First-principles data

[DFT-LDA] wurtzite gallium mononitride (remark: without LO-TO splitting): top zone-centre optical mode = 719 cm^-1 [experimental value: highest zone-centre phonon 692 cm⁻¹ (300 K, inelastic x-ray scattering)]
[PET-MAD-S 1.6 (machine-learned potential)] LaAl2Ge2 (space group P-3m1), +1.5% biaxial strain in the (0001) plane (remark: without LO-TO splitting): top zone-centre optical mode = 278 cm^-1